DFT results

We ran RPA@r2SCAN on NbTi2Zn (I4/mmm, tetragonal) and found that its formation energy per atom is -0.1 eV/atom.
We ran r2SCAN-L on PdTiZr (P4/nmm, tetragonal) and found that its formation energy per atom is -0.4 eV/atom.
We ran HISS+SOC on Al3Ba2Si (P-6m2, hexagonal) (using the Ba2Ga3Si cell parameters) and found that its average DOS within approximately ±0.2 eV of the Fermi level is 0.479 states/eV per atom.
When AuBa2P (Fm-3m, cubic) (biaxial ε∥ = -1.5%, (111) plane) is calculated with r2SCAN, the lowest q = 0 optical phonon frequency ν_opt (minus sign if imaginary) is 60.04 cm^-1, the direction-averaged optical dielectric constant is 14.85 and the n∞ (orientational average) is 3.854.
We ran r2SCAN on Ba2CaO4Zn (Cmmm, orthorhombic) and found that its average bond length from Ba to its 6 closest atoms is 2.670 Å.
We ran r2SCAN on stannite Cu2HgSnTe4 (applied [110]–[001] shear of +0.75%) and found that its mean NN distance is 2.642 Å, its minimum first-shell coordination distance d_min of Hg is 2.847 Å and its d_max from Hg to its first coordination shell is 2.847 Å.
We ran Tersoff (force field) on ZnO (zinc oxide) (biaxial ε∥ = -3%, (10-10) plane) (remark: without LO-TO splitting) and found that its ω_max(Γ) is 696 cm^-1. In the lab, unstrained ZnO (P63mc) shows a highest zone-centre phonon of 551.7 cm⁻¹ (single crystal, 10 K, inelastic neutron scattering).
When MoNV (P4/nmm, tetragonal) (using the NbMoN cell parameters) is calculated with HISS, the theoretical band gap is 0.0 eV.
When GeNb3C3Sn (Amm2) is calculated with PBEsol, the calculated density is 6.339 g/cm3, the mean NN distance is 2.156 Å, the lattice constant a is 3.429 Å, the unit cell dimension b is 7.444 Å, the lattice parameter c is 10.39 Å and the average distance from the Nb site to its first coordination shell is 2.086 Å.
When Hg2MgO7Zn4 (R3m, rhombohedral) is calculated with r2SCAN, the formation energy per atom is -1.4 eV/atom.
When TaW5 (Cmmm) (at 6 GPa) is calculated with r2SCAN+D3(BJ), the average DOS within approximately ±0.2 eV of the Fermi level is 0.342 states/eV per atom.
When Pt6TaW (P-6m2, hexagonal) is calculated with PET-OMat-S (machine-learned potential), the polycrystalline shear modulus in the Voigt-Reuss-Hill approximation is 95.17 GPa, the polycrystalline Young's modulus (Hill) is 254.5 GPa, the elastic modulus C11 is 394.7 GPa, the elastic modulus C12 is 194.6 GPa, the elastic modulus C13 is 187.0 GPa and the elastic modulus C33 is 417.6 GPa.
We ran PBEsol on AuLuNi4 (F-43m, cubic) and found that its average DOS within approximately ±0.2 eV of the Fermi level is 1.071 states/eV per atom.
We ran HSE12+SOC on Sb2Se (P4/nmm, tetragonal) and found that its average DOS within approximately ±0.2 eV of the Fermi level is 0.305 states/eV per atom.
We ran r2SCAN on NiZn3 (I4/mmm, tetragonal) (using the NiAu3 cell parameters) and found that its direction-averaged ρλ is 9.075 10⁻¹⁶ Ω m², its ab-plane ρ × λ is 8.783 10⁻¹⁶ Ω m² and its ρ × λ parallel to the c axis is 9.722 10⁻¹⁶ Ω m².
We ran PBEsol on Be3Te4Zn (P-43m, cubic) (remark: without LO-TO splitting) and found that its ω_max(Γ) is 500 cm^-1.